Formula; Symmetry; System; Theory; Volume [Å3/atom]; experiment
CdNa4P2; R-3m; -; r2SCAN; 26; -
PSe2Y3; Immm; -; r2SCAN; 24; -
B3LaO6; C2/c; -; HSE06; 11; volume = 10.53 Å³/atom (diffraction)
Cu2MgSnTe4; I-42m; -; r2SCAN+rVV10; 30; -
Sc2Th; R-3m; -; r2SCAN; 27; -
As2Mg; I4122; -; r2SCAN; 24; -
STeV; C2/m; -; r2SCAN+rVV10; 22; -
cubic perovskite H3KMg; -; -; r2SCAN; 13; volume = 13.04 Å³/atom (diffraction)
cubic H3MgNa; -; -; r2SCAN; 11; H3MgNa (Pnma): volume = 11.39 Å³/atom (diffraction)
two-layer pseudowollastonite (CaO3Si); -; -; r2SCAN; 13; volume = 13.27 Å³/atom (diffraction)
BCu2GaSe4; I-4; -; r2SCAN; 19; -
CoCrF6Rb; C2/m; -; r2SCAN+U; 15; -
Li2WO4-IV; C2/c; -; r2SCAN; 10; volume = 10.36 Å³/atom (diffraction)
GaMg2O6Sb; R3; -; r2SCAN; 11; -
ZnZrN2; I41/amd; -; r2SCAN; 12; -
MgMnNa2O4; P2/c; -; r2SCAN+U; 10; -
CoNaO8S2; C2/m; spin polarisation off; r2SCAN+rVV10; 11; -
O4Sc2Zn; Fd-3m; -; r2SCAN; 12; -
AlGeNi6; P4/mmm; -; r2SCAN; 11; -
Al16Rh7Ti6; Fm-3m; -; PBEsol; 15; -
WC-type BRu; -; -; r2SCAN; 10; -
Cd2ZnTe3; Cc; -; r2SCAN+rVV10; 32; -
TlMgF3; Pm-3m; -; r2SCAN; 14; -
AsCo2; Amm2; -; r2SCAN; 12; AsCo2 (P-62m): volume = 12.40 Å³/atom (diffraction)
Nb4O6Sr; P4/mmm; -; r2SCAN; 13; -
MnFe4Ga; P-3m1; -; r2SCAN; 12; -
ScCoGa4; Cmcm; -; r2SCAN; 16; -
ordered PbSe0.75S0.25; P4/mmm; -; r2SCAN+rVV10; 28; -
AgIn3P2Se2; P-4m2; -; r2SCAN+rVV10; 27; -
Al3Pd5; Pbam; -; r2SCAN; 14; -
AlO3Si; P-31m; -; r2SCAN; 11; -
Ag2Cu2O3; I41/amd; -; r2SCAN; 13; volume = 13.22 Å³/atom (diffraction)